{"compound": "B2 RuGa", "space_group": "#221", "system": "+0.75% biaxial strain in the (001) plane", "method": "PBEsol", "mean atomic volume [Å³ per atom]": 13.5, "experiment": "unstrained RuGa (Pm-3m): volume 13.64 Å³/atom (diffraction)"}
{"compound": "ordered Sc0.25Ga0.25Al0.5N", "space_group": "#8", "method": "PBEsol", "mean atomic volume [Å³ per atom]": 11.6}
{"compound": "H1 Rh1 S2", "space_group": "#31", "system": "+1.6% biaxial strain in the (010) plane", "method": "r²SCAN+rVV10", "mean atomic volume [Å³ per atom]": 15.9}
{"compound": "Ca1 O1 Ru2 S5", "space_group": "#8", "system": "-1% uniaxial strain along [100]", "method": "CHGNet 0.3.0 (machine-learned potential)", "mean atomic volume [Å³ per atom]": 17.0}